1. SiSn [Cm]: PBE cell volume per atom 27 Å3/atom
2. ZrSn3Te8 [R-3m]: LDA cell volume per atom 31 Å3/atom
3. Sn2GeSeTe2 [P-3m1]: PET-MAD-S 1.6 (machine-learned potential) cell volume per atom 29 Å3/atom
4. SrAl4 [I4/mmm]: PBE cell volume per atom 22 Å3/atom
5. InLiO [P4/mmm]: PBEsol cell volume per atom 13 Å3/atom
6. gallium nitride, +1.5% biaxial strain in the (0001) plane: GFN1-xTB (tight binding) cell volume per atom 13 Å3/atom [measured: unstrained GaN (P63mc): volume = 11.52 Å³/atom (diffraction)]
7. YScAl2N4 [Cmmm], at 4 GPa: PBE cell volume per atom 11 Å3/atom
8. HfNb2TiC4 [C2/m]: LDA cell volume per atom 11 Å3/atom
9. IrWO5 [Amm2], -1% uniaxial strain along [010]: r2SCAN cell volume per atom 13 Å3/atom
10. Cu2CoSiS4 [I-42m], +1.6% biaxial strain in the (001) plane: PBEsol cell volume per atom 17 Å3/atom [measured: unstrained Cu2CoSiS4 (I-42m): volume = 17.87 Å³/atom (diffraction)]
11. zinc tin arsenide [P-4m2]: optB88-vdW cell volume per atom 27 Å3/atom [measured: ZnSnAs2 (I-42d): volume = 25.04 Å³/atom (diffraction)]
12. Cu2CdWO4 [I4mm], at 8 GPa: PBEsol cell volume per atom 12 Å3/atom
13. ordered Zr0.5Ti0.5O2 [Pmn2_1], -1% biaxial strain in the (001) plane: rigid-ion Morse (force field) cell volume per atom 12 Å3/atom
14. SnGe5 [C2/m], +1% biaxial strain in the (001) plane: PBE cell volume per atom 26 Å3/atom
15. ZrW3TiC5 [R3m], -1.2% biaxial strain in the (0001) plane: PBEsol cell volume per atom 11 Å3/atom
16. PbP [Fm-3m], at 4 GPa: PBEsol cell volume per atom 22 Å3/atom
17. B2 TiAu: r2SCAN cell volume per atom 17 Å3/atom [measured: volume = 17.23 Å³/atom (diffraction)]
18. bismuth scandate [R3c], at 5 GPa: SevenNet-0 (machine-learned potential) cell volume per atom 13 Å3/atom [measured: BiScO3 (C2) at ambient pressure: volume = 13.73 Å³/atom (diffraction)]
19. ordered In0.25Ga0.25Al0.5P0.75As0.25 [Amm2], Amm2 order with 100% unlike pairs: GFN1-xTB (tight binding) cell volume per atom 23 Å3/atom
20. platinum: WC cell volume per atom 15 Å3/atom [measured: volume = 15.09 Å³/atom (diffraction)]
21. Ni2SeS [P-6m2]: PET-MAD-S 1.6 (machine-learned potential) cell volume per atom 14 Å3/atom
22. MnP-type nickel monosilicide, at 6 GPa: SevenNet-l3i5 (machine-learned potential) cell volume per atom 12 Å3/atom [measured: NiSi (Pnma) at ambient pressure: volume = 12.15 Å³/atom (diffraction)]
23. PbSi3Ge4 [Pm]: PET-MAD-S 1.6 (machine-learned potential) cell volume per atom 24 Å3/atom
24. 3R-molybdenum disulfide, -1% uniaxial strain along [0001]: PBE+D3(BJ) cell volume per atom 17 Å3/atom [measured: unstrained MoS2 (R3m): volume = 17.73 Å³/atom (diffraction)]
25. face-centered cubic potassium: SevenNet-l3i5 (machine-learned potential) cell volume per atom 75 Å3/atom [measured: K (Im-3m): volume = 71.77 Å³/atom (66 K, diffraction)]
26. ordered Sn0.5Ge0.25Si0.25S2 [Cmm2]: PBEsol cell volume per atom 21 Å3/atom
27. ordered Ga0.25Al0.75P0.5As0.5 [Pm], +2% biaxial strain in the (001) plane: GFN1-xTB (tight binding) cell volume per atom 22 Å3/atom
28. ordered In0.5GaAl0.5O3 [R3], -1% biaxial strain in the (0001) plane: PBE cell volume per atom 10 Å3/atom
29. HfZr3Si4S4 [I4mm]: MACE-MPA-0 (machine-learned potential) cell volume per atom 17 Å3/atom
30. TiMoSe2O2 [P-6m2]: PBE+D3(BJ) cell volume per atom 15 Å3/atom
31. RbNbF3 [Pm-3m]: PBE+rVV10L (remark: doubtful: a missing or small moment may come from starting with too little spin, or none) cell volume per atom 16 Å3/atom
32. ordered Hf0.5Zr0.5O2 [P2_1/m]: PET-OMat-S (machine-learned potential) cell volume per atom 11 Å3/atom